{"compound": "Pd2PrSi2", "space_group": "I4/mmm, No. 139", "method": "PBE", "mean atomic volume [A^3/atom]": 18.1}
{"compound": "Si7P3H13", "space_group": "R3m", "method": "r²SCAN", "mean atomic volume [A^3/atom]": 17.8}
{"compound": "AgTaO3", "space_group": "Cmcm", "experimental value": "AgTaO3 (R3c): volume = 12.10 Å³/atom (diffraction)", "method": "r2SCAN+rVV10", "mean atomic volume [A^3/atom]": 12.3}
{"compound": "I6MnTh", "space_group": "R3, No. 146", "method": "r2SCAN+U", "mean atomic volume [A^3/atom]": 44.4}